We ran rVV10 on C11H24Cl6Ga2Te2 (P-1) and found that its V/N is 12.9 Å³/atom.
When the copper aluminum fluoride CuAlF₆ (P3̄) (-2.4% biaxial strain in the (0001) plane) is calculated with PBEsol (remark: doubtful), the strain perpendicular to the (0001) plane is 1.374 %.
When the lanthanum copper tin selenide La₃CuSnSe₇ (P6₃) (-1% biaxial strain in the (0001) plane) is calculated with HSE06, the calculated E_g (direct) is 2.222 eV.
When DyZnAl intermetallic (P6̄2m) is calculated with PBEsol, the V/N is 19.7 Å³/atom.
We ran PBEsol on the iron gallium nitride Fe₆Ga₂N (P4/mmm) (+2.4% biaxial strain in the (001) plane) and found that its magnetization M is 1.04 μB per atom.
We ran HSE06 on Hg₃Pb₂S₂Te₃ (Imm2) (at 6 GPa) and found that its calculated band-gap energy is 0.00 eV.
When FeB-type TiSi (Pnma) (+3.6% shear strain between [001] and [100]) is calculated with N12, the calculated band-gap energy is 0.00 eV. In experiments on unstrained TiSi (Pnma), the band gap is 0 eV (metallic, no gap).
When zincblende CdSe (F4̄3m) (+0.8% biaxial strain in the (110) plane) is calculated with PET-OMAD-S (machine-learned potential), the E_strain is 0.887 meV/atom and the average in-plane stress (tensile positive) is 0.617 GPa.
We ran rVV10 on C7H10O5 (P21) and found that its wavenumber of the lowest-lying optical phonon at the Brillouin zone centre (negative if imaginary) is 49.27 cm⁻¹.
We ran PBEsol on Mg3HgS4 (P-43m) and found that its arithmetic mean of the Voigt and Reuss shear moduli is 17.24 GPa, its VRH Young's modulus is 47.09 GPa, its elastic stiffness coefficient c11 is 70.91 GPa, its elastic stiffness coefficient c12 is 52.16 GPa and its elastic stiffness coefficient c44 is 25.91 GPa.
We ran PBEsol on the magnesium cobalt gallium carbide MgCo₆GaC₂ (Fm3̄m) and found that its elastic stiffness coefficient c44 is 97.79 GPa, its maximum local spin moment is 0.171 μB, its isotropic Poisson ratio (VRH) is 0.279, its longitudinal acoustic velocity (polycrystalline average) is 7.221 km/s, its shear sound speed (polycrystalline) is 3.998 km/s and its elastic Debye temperature θ_D is 612.0 K.
We ran SCAN+rVV10 on ordered Hf₀.₅Zr₀.₅Fe₂ (P3̄m1) (on the lattice of HfTiFe4) and found that its average DOS within approximately ±0.4 eV of the Fermi level is 0.601 states/eV per atom, its spin polarisation of the electronic states near the Fermi level is -13.46 % and its maximum local spin moment is 2.365 μB.
We ran HSE06 on davemaoite (CaSiO₃) (Pm3̄m) (-1.5% uniaxial strain along [001]) and found that its calculated band-gap energy is 5.91 eV.
We ran PBEsol on MgLaNi₂In₂ intermetallic (P3̄m1) and found that its V/N is 20.0 Å³/atom.
When the strontium copper cadmium germanide Sr₂Cu₂CdGe₃ (Amm2) is calculated with HISS, the average DOS within approximately ±0.2 eV of the Fermi level is 0.343 states/eV per atom.
When BeZnSi2P4 (Ama2) is calculated with PET-MAD-S 1.6 (machine-learned potential), the V/N is 17.9 Å³/atom.
We ran HSE06+D3 on C₁₀H₅ClO₃ (P1̄) and found that its V/N is 11.1 Å³/atom. Experimentally, C10H5ClO3 (P-1) has a volume of 11.05 Å³/atom (100 K, diffraction).
When Al₄Rh₄Ir₄CdLi₃ (P4̄3m) is calculated with SOGGA, the V/N is 13.1 Å³/atom.
When the manganese platinum phosphide MnPtP (P4/nmm) is calculated with HSE06, the average DOS within approximately ±0.2 eV of the Fermi level is 0.274 states/eV per atom, the spin polarisation of the electronic states near the Fermi level is 27.04 % and the maximum local spin moment is 3.985 μB.
We ran GFN1-xTB (tight binding) on Be4ZnSe5 (I-4m2) (remark: without LO-TO splitting) and found that its ω_max(Γ) is 594 cm⁻¹.
We ran HSE06+D3 on As2SSe2 (R-3m) (-1.2% uniaxial strain along [11-20]) and found that its V/N is 21.8 Å³/atom.
When β1-UK₂F₆ is calculated with LDA+U, the magnetization M is 0.22 μB per atom.
When Zn₂HgPbTe₂Se₂ (P1) is calculated with PBEsol, the ΔE_f is -0.33 eV/atom.
When LiTbNiSn intermetallic (F4̄3m) is calculated with PET-OMat-S (machine-learned potential) (remark: without LO-TO splitting), the ω_max(Γ) is 355 cm⁻¹.